Calculated properties

At the rev-vdW-DF2 level, ordered Li3Pb2Ta0.5Nb0.5N4 (C2, monoclinic) (remark: doubtful: it includes the strain energy of another functional's geometry) shows a ΔE_f of -0.46 eV per atom.
According to optB88-vdW, CoNa2S2 (Ibam, orthorhombic) has a magnetic moment per atom of 0.58 μB per atom.
According to DFT-r2SCAN, AgPd4 (R-3m, rhombohedral) (-2% strain applied along the [11-20] axis) (remark: doubtful: the average over energy may be far from the value at the Fermi level itself, and can even change the other way) has a density of states within about 0.2 eV of the Fermi energy of 1.490 states/eV per atom.
At the r²SCAN+D3(BJ) level, β-indium(III) selenide (R-3m, rhombohedral) shows a cell volume per atom of 25.5 Å^3/atom. As measured, it has a volume of 27.85 Å³/atom (diffraction).